CSi₃ in No. 187 | r2SCAN (remark: without LO-TO splitting) | highest-frequency Γ mode without LO–TO splitting 756 1/cm
CaScLiS₃ in No. 12 | r2SCAN (remark: without LO-TO splitting) | highest-frequency Γ mode without LO–TO splitting 440 1/cm
InAs in No. 205 | WC (remark: without LO-TO splitting) | highest-frequency Γ mode without LO–TO splitting 217 1/cm [observed: InAs (zinc blende, F-43m): highest zone-centre phonon = 218.7 cm⁻¹ (300 K, micro-Raman backscattering)]
TiRhAl2 in P4mm | r2SCAN (remark: without LO-TO splitting) | highest-frequency Γ mode without LO–TO splitting 349 1/cm
WIr₄Al₃ in No. 123 | PBEsol (remark: without LO-TO splitting) | highest-frequency Γ mode without LO–TO splitting 433 1/cm
LiZn₂GaAl in No. 119 | vdW-DF-C09 (remark: without LO-TO splitting) | highest-frequency Γ mode without LO–TO splitting 290 1/cm
Cs2Cd2SSe2 in C2/m, +1% biaxial strain in the (100) plane | PBEsol (remark: without LO-TO splitting) | highest-frequency Γ mode without LO–TO splitting 333 1/cm
C₂BrNO in No. 2, at 1.5 GPa | rVV10 (remark: without LO-TO splitting) | highest-frequency Γ mode without LO–TO splitting 2212 1/cm